{"compound": "CoFe3Pd2", "space_group": "P4/mmm, #123", "system": "lattice parameters set to Fe3CoNi2 values", "method": "rVV10", "magnetic moment per atom [μB per atom]": 1.31}
{"compound": "Ba2O6TaY", "space_group": "I4/m, #87", "observed": "Ba2O6TaY (Fm-3m): band gap = 4.6 eV (powder, diffuse reflectance)", "method": "evGW0@r2SCAN", "calculated E_gap [eV]": 5.49}
{"compound": "Li2O6TeTi", "space_group": "Fm-3m, #225", "method": "mBEEF", "effective mass of electrons [m0]": 0.43}
{"compound": "Bi2P2TiZr3", "space_group": "P3m1, #156", "method": "r2SCAN-L", "formation energy per atom [eV per atom]": -0.96}